K2SnCl4·H2O (Pnma): theory against experiment

Volume: calculated: r2SCAN 22.78 Å³/atom; r2SCAN+rVV10 21.52 Å³/atom | experiment: 22.12 Å³/atom (100 K, diffraction)